Computed values

In5AlAs6 in P-4m2 by LDA -> volume 26.7 Å³/atom
SrAu5 in F-43m by r2SCAN+SOC -> volume 20.3 Å³/atom; vs experiment: SrAu5 (P6/mmm): volume = 21.10 Å³/atom (diffraction)
SrYPb4 in I-4m2 by PBEsol -> volume 32.3 Å³/atom
Na2LiTaS4 in P-42m by HSE06 -> volume 36.4 Å³/atom